Calculated properties

Calculations on In$_{3}$Se$_{4}$ in R$\bar{3}$m with optB86b-vdW yield a density of 6.16 g/cm³, an energy above competing phases of -14 meV/atom and a states at Fermi level of 0.16 per eV per atom.
With r2SCAN+U, we obtain for MoErF$_{6}$ in Fm$\bar{3}$m (remark: 4f levels left out) a calculated least direct gap of 5.05 eV.
Calculations on a MgAg$_{2}$SiSe$_{4}$(101) slab in I$\bar{4}$2m with r2SCAN meta-GGA yield a surface energy of 0.35 J/m².
With r2SCAN meta-GGA, we obtain for interstitial S in Hf2TiN in Immm a binding energy of one added S atom of 1.77 eV, a volume that one added S atom takes up of 13.1 Å³ and a change of the cell's net moment with one S atom added of 0.00 μB.
Calculations on Cu$_{7}$SrO$_{12}$ in Im$\bar{3}$ with r2SCAN meta-GGA yield a shear modulus of 78 GPa and a Young's modulus of 206 GPa.
Calculations on Nb$_{3}$HfC$_{4}$ in Pm$\bar{3}$m with DFT-LDA yield a magnetic moment of 0.00 μB per atom.
With r2SCAN meta-GGA, we obtain for Ag2MgSiS4 in I-4 a density of 3.80 g/cm³, an energy above competing phases of 5 meV/atom and a cohesive energy of 3.77 eV/atom.
With r2SCAN meta-GGA, we obtain for a GaZnPS(11$\bar{2}$0) slab in R3m a surface energy of 0.73 J/m².
Calculations on K$_{2}$MgWO$_{10}$P$_{2}$ in P1 with HSE06 hybrid DFT yield a calculated band gap of 4.76 eV.
Calculations on α-MoNiO$_{4}$ with r2SCAN meta-GGA yield a calculated least direct gap of 2.48 eV. Experiment gives it a smallest direct gap of 2.99 eV (single crystal, 295 K, optical absorption).
Calculations on InBiS$_{2}$ in P2$_{1}$/m with r2SCAN meta-GGA yield a density of 5.97 g/cm³, an energy above competing phases of 19 meV/atom, a cohesive energy of 3.20 eV/atom and a states at Fermi level of 0.01 per eV per atom.
With r2SCAN meta-GGA, we obtain for a Si interstitial in fluorite-type CoSi$_{2}$ (remark: with one Co atom pushed out of its site) a volume that one added Si atom takes up of 15.1 Å³.
With r2SCAN meta-GGA, we obtain for Hg$_{2}$CuBS$_{4}$ in Pmn2$_{1}$ a magnetic moment of 0.00 μB per atom.
With HSE06 hybrid DFT, we obtain for Li3Mg5PbBi3 in R3m a calculated band gap of 0.49 eV.
Calculations on a GaPd$_{2}$Te(110) slab in Pmc2$_{1}$ with RPBE yield an adsorption energy of whole O2 in RPBE of -0.20 eV.
With r2SCAN meta-GGA, we obtain for Pd$_{5}$Co$_{6}$ in P$\bar{1}$ (nonmagnetic calculation) a density of 10.84 g/cm³, a cohesive energy of 3.95 eV/atom and a states at Fermi level of 2.543 per eV per atom.